Calculated properties

| Crystal | Space group | Functional | Volume [Å³/atom] | experiment |
|---|---|---|---|---|
| KBiS2 | R-3m | MACE-MPA-0 (machine-learned potential) | 27.9 | volume 27.18 Å³/atom (293 K, diffraction) |
| Sc2CO | R-3m | PBEsol | 11.7 | - |
| Sn2PbSi2Ge5 | C2 | GFN1-xTB (tight binding) | 26.4 | - |
| Pb3Sn2Se3S2 | Cm | LDA | 25.5 | - |